DFT results

PBEsol gives AlGaO3 (space group #155) a lattice parameter along the a axis of 4.886 Å, a unit-cell edge length c of 13.21 Å, a ρ of 5.279 g/cm^3, an average nearest-neighbor distance of 1.895 Å and an average bond length from Al to its 6 closest atoms of 1.924 Å. r2SCAN gives InTaSe2 (space group #187) a lattice parameter along the a axis of 3.439 Å and a unit-cell edge length c of 9.341 Å. PBEsol predicts that a germanium dopant on a gallium site (Ge(Ga)) (site 2 of 2) in Al3Ga2InP6 (space group #6) (on 1 of 4 sublattice sites) has a lattice parameter along the a axis of 5.494 Å, a unit-cell parameter b of 3.944 Å, a unit-cell edge length c of 11.72 Å, a mean dopant–neighbour distance over the 4 closest atoms of 2.413 Å and a volumetric strain based on volume per atom of 0.392 %. r2SCAN+D3(BJ) gives a selenium dopant on a chlorine site (Se(Cl)) (site 2 of 4) in SbI3Cl8 (space group #2) (on 1 of 24 sublattice sites) a lattice parameter along the a axis of 7.042 Å, a unit-cell parameter b of 7.120 Å, a unit-cell edge length c of 7.791 Å, a mean dopant–nearest-neighbour distance of 2.445 Å and a volumetric strain based on volume per atom of 0.921 %. PBEsol predicts that Mg2SiO4 (space group #55) has a lattice parameter along the a axis of 5.005 Å, a unit-cell parameter b of 8.781 Å and a unit-cell edge length c of 2.815 Å. When CuAgS (Cmcm) is measured, a = 4.06, b = 6.66, c = 7.99 Å (diffraction, on the paper's own axes). PBE gives CuAgS (space group #63) a lattice parameter along the a axis of 3.972 Å, a unit-cell parameter b of 6.840 Å and a unit-cell edge length c of 8.467 Å. PBE gives TaHfSi (space group #69) a lattice parameter along the a axis of 5.157 Å, a unit-cell parameter b of 8.829 Å, a unit-cell edge length c of 9.126 Å, a ρ of 12.39 g/cm^3, an average nearest-neighbor distance of 2.668 Å and a smallest interatomic separation of 2.578 Å. PBEsol predicts that a titanium dopant on an indium site (Ti(In)) in ordered Sc0.5In0.5N (space group #156) (Ti doping level: 25%) has a lattice parameter along the a axis of 3.694 Å, a unit-cell edge length c of 4.554 Å, a mean dopant–neighbour distance over the 4 closest atoms of 2.016 Å and a volumetric strain based on volume per atom of -8.543 %. PBE predicts that ZrMgN2 (space group #166) has a lattice parameter along the a axis of 3.225 Å, a unit-cell edge length c of 15.44 Å, a ρ of 5.141 g/cm^3, an average nearest-neighbor distance of 2.247 Å and a smallest interatomic separation of 2.230 Å. r2SCAN predicts that CdNa2SiO4 (space group #20) has a lattice parameter along the a axis of 7.831 Å, a unit-cell parameter b of 8.204 Å and a unit-cell edge length c of 7.039 Å. Experiment gives InN (P63mc) a = 3.533, c = 5.693 Å (300 K) and a density of 6.88 g/cm³. PBEsol gives wurtzite InN (space group #186) a lattice parameter along the a axis of 3.539 Å, a unit-cell edge length c of 5.716 Å, a ρ of 6.901 g/cm^3, an average nearest-neighbor distance of 2.157 Å and an average bond length from In to its 4 closest atoms of 2.159 Å. In experiments on TaAs (I41md), a = 3.437, c = 11.656 Å (body-centred tetragonal, earlier structural studies). PBEsol predicts that TaAs (space group #109) has a lattice parameter along the a axis of 3.432 Å and a unit-cell edge length c of 11.60 Å. PBEsol gives an aluminum dopant on a tin site (Al(Sn)) (4-fold site) in SnCSi (space group #156) (on 1 of 8 sublattice sites) a lattice parameter along the a axis of 3.586 Å, a unit-cell edge length c of 9.020 Å, a mean dopant–neighbour distance over the 4 closest atoms of 2.078 Å and a volumetric strain based on volume per atom of -2.544 %. PBE+D3(BJ) predicts that a lead dopant on an indium site (Pb(In)) (site 4 of 4) in ordered InSe0.75S0.25 (space group #12) (Pb doping level: 12.5%) has a lattice parameter along the a axis of 34.11 Å, a unit-cell parameter b of 4.012 Å, a unit-cell edge length c of 7.010 Å, a mean dopant–neighbour distance over the 4 closest atoms of 2.848 Å and a volumetric strain based on volume per atom of 2.372 %. In the lab, TiC (Fm-3m) shows a = 4.319 Å (NaCl type). PBE predicts that rocksalt TiC (space group #225) has a lattice parameter along the a axis of 4.334 Å. PBEsol predicts that Al2Ni3 (space group #123) has a lattice parameter along the a axis of 2.872 Å and a unit-cell edge length c of 13.87 Å. PBEsol predicts that Ge substituting for N (next to 3 Al and 1 In) in Sc2InAl3N6 (space group P31m) (1 in 18) has a lattice parameter along the a axis of 5.757 Å, a unit-cell edge length c of 5.452 Å, a mean dopant–neighbour distance over the 4 closest atoms of 2.410 Å and a volumetric strain based on volume per atom of 4.442 %. r2SCAN predicts that a bismuth dopant on a selenium site (Bi(Se)) (next to 2 Cd and 2 Hg) in Hg2CdMgSe4 (space group #25) (on 1 of 16 sublattice sites) has a lattice parameter along the a axis of 4.353 Å, a unit-cell parameter b of 8.707 Å, a unit-cell edge length c of 6.130 Å, a mean dopant–neighbour distance over the 4 closest atoms of 2.815 Å and a volumetric strain based on volume per atom of 1.686 %. PBEsol gives a sulfur dopant on a carbon site (S(C)) (next to 6 Ta) in TiTa2C3 (space group #164) (on 1 of 12 sublattice sites) a lattice parameter along the a axis of 3.154 Å, a unit-cell edge length c of 7.670 Å, a mean dopant–neighbour distance over the 6 closest atoms of 2.420 Å and a volumetric strain based on volume per atom of 3.771 %. PBE predicts that Sc2AlN3 (space group I4/mmm) has a lattice parameter along the a axis of 3.125 Å, a unit-cell edge length c of 13.06 Å, a ρ of 4.137 g/cm^3, an average nearest-neighbor distance of 2.101 Å and an average bond length from Al to its 6 closest atoms of 2.167 Å. r2SCAN predicts that Ge11Si3 (space group #1) has a lattice parameter along the a axis of 3.977 Å, a unit-cell parameter b of 6.877 Å and a unit-cell edge length c of 11.90 Å. LDA gives a nitrogen dopant on an oxygen site (N(O)) in rutile-type SiO2 (N doping level: 25%) a lattice parameter along the a axis of 4.198 Å, a unit-cell edge length c of 2.716 Å, a mean dopant–neighbour distance over the 3 closest atoms of 1.800 Å and a volumetric strain based on volume per atom of 3.349 %. PBEsol predicts that a gold dopant on a silver site (Au(Ag)) (site 3 of 3) in Sn2Cu3Ag3 (space group #6) (on 1 of 12 sublattice sites) has a lattice parameter along the a axis of 4.886 Å, a unit-cell parameter b of 4.431 Å, a unit-cell edge length c of 5.959 Å, a mean dopant–neighbour distance over the 12 closest atoms of 2.886 Å and a volumetric strain based on volume per atom of 0.064 %. In the lab, Mg0.5Cd0.5Ag (Fm-3m) shows a = 6.639 Å (diffraction). PBEsol predicts that ordered Mg0.5Cd0.5Ag (space group #225) has a lattice parameter along the a axis of 6.585 Å, a ρ of 8.197 g/cm^3, an average nearest-neighbor distance of 2.852 Å and a smallest interatomic separation of 2.852 Å.